DFT results

When orthorhombic Zn₄SeSTe₂ (No. 39) is calculated with optPBE-vdW, the E_form is -0.62 eV/atom.

When hexagonal MnHfC (No. 189) (-2.4% isotropic strain within the (0001) plane) is calculated with r2SCAN, the strain component in the direction normal to (0001) is 1.377 %.

When tetragonal Au₃Sr₄Sb (No. 139) is calculated with r2SCAN, the lowest optical-branch frequency at the BZ center (negative for an imaginary mode) is 34.74 cm⁻¹.

When hexagonal GeSe (No. 194) (-2.4% isotropic strain within the (101̄0) plane) is calculated with r2SCAN, the mean atomic volume is 22.0 Å³/atom. Experiment gives unstrained GeSe (Pnma) a volume of 22.91 Å³/atom (diffraction).